Simulation summary

According to PBEsol, DyCuGe [P63mc] has a lattice parameter a of 4.209 Å and a c-axis lattice parameter of 7.086 Å. Measurements on it find a = 4.231, c = 7.179 Å (polycrystal, 300 K, powder XRD).
According to vdW-DF-cx, monoclinic CuO [C2/c] (remark: without LO-TO splitting) has a top zone-centre optical mode of 532 cm^-1. Measurements on it find a highest zone-centre phonon of 633.5 cm⁻¹ (monoclinic tenorite, powder, in situ Raman).
According to RPBE, V6O13 [#12] (remark: it relaxed far from the starting structure) has an average volume per atom of 14.2 Å^3/atom. In experiments on it, the volume is 11.49 Å³/atom (diffraction).
According to BLYP, PbCu2O2 [#15] has a lattice parameter a of 8.476 Å, a length of lattice vector b of 8.819 Å, a c-axis lattice parameter of 6.105 Å and a β of 131.18 degrees. Measurements on PbCu2O2 (C2/c) find a = 8.223, b = 8.289, c = 6.015 Å (diffraction, on the paper's own axes).
At the PBE level, Ba3ZnSb2O9 [P63/mmc] shows an average volume per atom of 14.9 Å^3/atom. Measurements on it find a volume of 14.29 Å³/atom (diffraction).
According to MS2, galaxite (MnAl2O4) has a lattice parameter a of 8.192 Å. As measured, it has a = 8.258 Å (galaxite, spinel, 298 K, X-ray diffraction).
At the PBE level, Li2GeO3 [#36] shows a static εr of 7.0. In experiments on it, the static permittivity is 9.5 (single crystal, SAW substrate).
According to MACE-MPA-0 (a learned potential that was trained on PBE), at its own relaxed structure and not DFT's, antifluorite Mg2Ge has a ΔHf of -0.27 eV atom⁻¹. In experiments on it, the formation enthalpy is -115 kJ/mol (CaF2 type (C1), 298 K).